compound  symmetry  theory  result  experiment
O2 V1  I4_1/amd, No. 141  MACE-MPA-0 (machine-learned potential)  cell volume per atom 11.6 Å^3/atom  O2 V1 (P21/c): volume = 9.84 Å³/atom (diffraction)
Co1 Fe1 Ni1 Pd1  P4mm, No. 99  EAM (force field)  lowest Γ-point phonon frequency excluding acoustic modes (imaginary reported as negative) 152.5 cm-1  -